First-principles data

ZrRhSb in F-43m was studied in optPBE-vdW, where its theoretical VBM–CBM gap equals 1.15 eV. In the lab, CaGa2S4 (orthorhombic, Fddd) shows a band gap of 4.2 eV. Within r2SCAN+D3(BJ)-ATM, calcium thiogallate (CaGa₂S₄) in Cccm is found to have a theoretical VBM–CBM gap of 3.06 eV. In₂Ga₃Sb₅ (indium gallium antimonide) in Imm2 was studied in PET-OMat-S (machine-learned potential), where its B_0 equals 40 GPa. Sc₅In intermetallic in P6̄2m was studied in optB86b-vdW, where its volume equals 23.2 Å³/atom. Within HSE06, ZnHfO₃ (zinc hafnium oxide) in R3c is found to have a volume of 11.6 Å³/atom. HfTaCN in Pmma was studied in PBEsol, where its electron-phonon mass enhancement parameter λ equals 0.487 and its electron mean free path λ (300 K) equals 6.334 nm. Within PET-OMat-S (machine-learned potential), MgCo₄Te₂Se₃ in P1 is found to have a volume of 19.6 Å³/atom. Within HSE06, tetragonal copper nitroprusside (FeCuC₅N₆O) ((001) in-plane biaxial strain of +2.4%, no out-of-plane cell relaxation) is found to have a magnetic moment of 0.07 Bohr magnetons per atom. Within PBEsol+DMFT, rutile vanadium dioxide is found to have a maximum dynamically screened moment of a d shell in the paramagnetic state of 0.607 Bohr magnetons, a largest instantaneous d-shell magnetic moment of 1.571 Bohr magnetons and a quasi-particle mass in units of the bare band mass of 1.930. Within PET-OMAD-S+D3(BJ) (machine-learned potential), Cs₂RbTlPd₂S₄ in Cm ([001], [010] shear strain component = +2.25%) is found to have a strain energy per atom of 1.444 meV/atom and a shearing stress (τ) of 0.815 GPa. When unstrained TaPd2 (Immm) is measured, the volume is 15.36 Å³/atom (diffraction). Within vdW-DF-cx, TaPd₂ intermetallic in Immm (biaxially strained by -1.5% in the (100) plane) is found to have a volume of 15.2 Å³/atom. BaTaNbO₆ (barium tantalum niobium oxide) in Cm was studied in PBEsol, where its theoretical VBM–CBM gap equals 3.57 eV. Within r2SCAN+SOC, Ca₄PAsBr₂ in P2/m is found to have a hole effective mass (harmonic mean over directions) of 0.704 mₑ. MgLu₂C₂ (magnesium lutetium carbide) in P3̄m1 was studied in PBEsol, where its near-Fermi-level density of states (DOS, window half-width ≈ 0.2 eV) equals 0.051 states/eV per atom. KAg₂PO₄ in I4̄2m was studied in CAM-B3LYP+SOC, where its theoretical smallest direct gap equals 6.719 eV. Within HSE06+D3(BJ), Cu₂SnGeO₆ in Pmm2 (remark: not the ground state) is found to have a volume of 11.9 Å³/atom. Within PBEsol, Ba6Se3TeS2 in C2/m is found to have an E_f of -2.03 eV/atom. As measured, Mg0.5Zn0.5O (alloy) has a band gap of 4.5 eV (film, metastable solid solution). MgZnO₂ (magnesium zinc oxide) in Pmmn was studied in HSEsol, where its theoretical VBM–CBM gap equals 4.11 eV. Within PBEsol, LaScO₂ (lanthanum scandium oxide) in R3̄m is found to have a ρ of 4.709 g cm⁻³, an avg. NN distance r_NN of 2.093 Å, an a of 3.806 Å, a c lattice constant of 18.21 Å and a ⟨d⟩ from the La site to its 6 NNs of 2.438 Å. CaAg₂Te₂ (calcium silver telluride) in P3̄m1 was studied in LDA, where its theoretical smallest direct gap equals 0.902 eV. In the lab, unstrained ZnS (phase not stated) shows a band gap of 3.67 eV (direct). Within PBEsol, 15R-zinc(II) sulfide (-3% uniaxial deformation along [11̄00]) is found to have a theoretical VBM–CBM gap of 2.05 eV. RuAl₂ intermetallic in I4/mmm (+0.75% uniaxial deformation along [001]) was studied in r2SCAN, where its mean transverse normal strain equals -0.205 %. Within r2SCAN, Pb2Se3S in R-3m is found to have a theoretical VBM–CBM gap of 0.00 eV. GaAl₅P₆ (gallium aluminum phosphide) in Pmm2 was studied in TASK, where its theoretical VBM–CBM gap equals 2.45 eV. Within HSE06, Pt₂CuAl intermetallic in P4/mmm is found to have a near-Fermi-level density of states (DOS, window half-width ≈ 0.4 eV) of 0.170 states/eV per atom. Within PET-MAD-S 1.6 (machine-learned potential), Ta₂MoGa intermetallic in P4/mmm is found to have a lowest optical phonon frequency at Γ (imaginary shown as negative) of 86.84 cm-1. ScBrI₂ in Cm was studied in rVV10 (remark: doubtful), where its hole effective mass (harmonic mean over directions) equals 1.889 mₑ. Within PBEsol, BaCaMgAu₂ intermetallic in I4̄m2 is found to have an intrinsic resistivity at 300 K of 32.2 μΩ cm. Within HSE06+BSE, SnSi₄C₅ in P3m1 is found to have a real part of the complex refractive index at 589 nm with excitonic effects of 2.745. cubic double perovskite strontium aluminum niobate was studied in r2SCAN+rVV10, where its volume equals 11.7 Å³/atom. RuRhZnSn intermetallic in F4̄3m was studied in HSE06 (remark: doubtful: differences from other cells or methods may come from unequal k-meshes, smearings or other settings), where its B_0 equals 202 GPa. TbGeBi in Cmcm was studied in HSEsol, where its volume equals 24.7 Å³/atom.